Calculated properties

## Au2ZnSiSe4 [Pmn21]
r2SCAN meta-GGA results
unit-cell parameter a: 7.808 Å
b-axis lattice constant: 7.446 Å
lattice parameter c: 6.725 Å
theoretical density: 6.823 g cm⁻³
average distance from each atom to its closest neighbor: 2.361 Å
distance from zinc to the closest atom in its first coordination shell: 2.430 Å

## C20H12F2N4O4 [C2/c]
rVV10 results
unit-cell parameter a: 10.23 Å
b-axis lattice constant: 9.594 Å
lattice parameter c: 17.19 Å
theoretical density: 1.634 g cm⁻³
average distance from each atom to its closest neighbor: 1.187 Å
conventional unit cell angle β: 98.78 °
measured: a = 10.8, b = 9.616, c = 17.421 Å (single crystal, 293 K, single-crystal diffraction, on the paper's own axes)

## Mn3Co4Al [Cmmm], +1.5% (001) biaxial strain
DFT (PBEsol) results
unit-cell parameter a: 5.688 Å
b-axis lattice constant: 11.37 Å
lattice parameter c: 2.787 Å
theoretical density: 7.873 g cm⁻³
average distance from each atom to its closest neighbor: 2.437 Å
distance from manganese to the closest atom in its first coordination shell: 2.428 Å

## C6H4N2Se [P21/c], under an applied pressure of 3 GPa
r²SCAN+D3(BJ) results
unit-cell parameter a: 7.368 Å
b-axis lattice constant: 7.059 Å
lattice parameter c: 10.79 Å
theoretical density: 2.289 g cm⁻³
average distance from each atom to its closest neighbor: 1.194 Å
distance from carbon to the closest atom in its first coordination shell: 1.078 Å